Calculated properties

With GGA-PBEsol, we obtain for Hg4AgCuAl2 (R-3m) (in the Au4AgCuAl2 lattice) a nearest-neighbor distance averaged over all atoms of 2.674 Å and a Hg-site bond length averaged over the 14 nearest neighbours of 2.909 Å.
With r²SCAN, we obtain for WRu3IrSi5 (P4mm) an enthalpy of formation of -0.40 eV atom⁻¹.
Calculations on Li4Zn3 (P6/mmm) with rMS-RPBEl (remark: doubtful: it includes the strain energy of another functional's geometry) yield an enthalpy of formation of -0.14 eV atom⁻¹.
Calculations on C2H18CdN2O12S2 (P-1) (at 1 GPa) with rVV10 yield a d_max from Cd to its first coordination shell of 2.313 Å and a relative change in volume ΔV/V_0 of -2.325 %.
Calculations on Ba4Au2BiP (Pmmm) with PET-OMat-S+D3(BJ) (machine-learned potential) yield a volume of 32.6 Å^3/atom.
With HSE, we obtain for ordered BeSn0.5Ge0.5P0.5As1.5 (P1) a d_max from Ge to its first coordination shell of 2.451 Å.
Calculations on Ga2AlB2P5 (R3m) (-2% uniaxial strain along [0001]) with r²SCAN yield a theoretical lowest direct bandgap of 0.976 eV.
With PET-OMat-S (machine-learned potential), we obtain for Y2Ga2Ge2N (I4/mmm) a volume of 19.0 Å^3/atom.
With HSE, we obtain for MgGaSiN3 (Cc) ((001) in-plane biaxial strain of -1%) a theoretical bandgap energy of 5.10 eV.
Calculations on CuSeF (C2/m) with HSE06+D3(BJ) yield a theoretical bandgap energy of 0.00 eV.
With rVV10, we obtain for Pt5Se6Te4 (P-3m1) (+0.75% uniaxial strain along [1-100]) a volume of 23.6 Å^3/atom.
With MS1, we obtain for In2Au2Sn3 (I4/mmm) (remark: doubtful: it includes the strain energy of another functional's geometry) an enthalpy of formation of -0.04 eV atom⁻¹.
With WC, we obtain for CrRuP (Pnma) a magnetic moment of 0.00 Bohr magnetons per atom.
With optPBE-vdW, we obtain for RhPd (I41/amd) an enthalpy of formation of 0.09 eV atom⁻¹.
Calculations on V3B4 (Immm) (under 4 GPa) with GGA-PBEsol yield a volume of 8.2 Å^3/atom. When V3B4 (Immm) at ambient pressure is measured, the volume is 8.62 Å³/atom (295 K, diffraction).
With LDA, we obtain for NiAgCu6 (P2/m) (remark: doubtful: it includes the strain energy of another functional's geometry) an enthalpy of formation of 0.07 eV atom⁻¹.
Calculations on YSn3 (P4/mmm) with GGA-PBEsol yield a N(E) within ~0.4 eV of E_F of 0.504 states/eV per atom and a highest zone-center phonon frequency of the computed cell of 153.2 1/cm.
With PBEsol+SOC, we obtain for a free-standing 2D crystal of MoSn3Se8 (remark: not the ground state) a theoretical bandgap energy of 0.00 eV.
Calculations on Y3Li4Ge4 (Immm) with MACE-MPA-0 (machine-learned potential) yield a G_VRH of 43.52 GPa, an aggregate Young's modulus Y (VRH) of 105.8 GPa, a polycrystalline Poisson's ratio ν (Hill average) of 0.216, an isotropic aggregate V_P of 5.114 km/s, a transverse elastic wave velocity in the polycrystal of 3.079 km/s and an elastic-constant Debye temperature T_D of 378.3 K.
Calculations on HfPd9Ga2 (P4/mmm) with PET-MAD-S 1.6 (machine-learned potential) yield an enthalpy of formation of -0.63 eV atom⁻¹.
Calculations on ZrTi2MoZn2 (Cmmm) with HSE12s yield a N(E) within ~0.2 eV of E_F of 0.720 states/eV per atom.
Calculations on Re3TiS4Te4 (R3m) with r²SCAN yield a N(E) within ~0.4 eV of E_F of 0.448 states/eV per atom.
Calculations on WTiS2Se2 (P-6m2) with GFN1-xTB (tight binding) (remark: doubtful: it relaxed to a cell whose proportions differ from the given one's by over 8%) yield a N(E) within ~0.2 eV of E_F of 0.789 states/eV per atom.
Calculations on Co4Ni (Immm) ((100) in-plane biaxial strain of +1%) with GGA-PBEsol yield a volume of 10.5 Å^3/atom.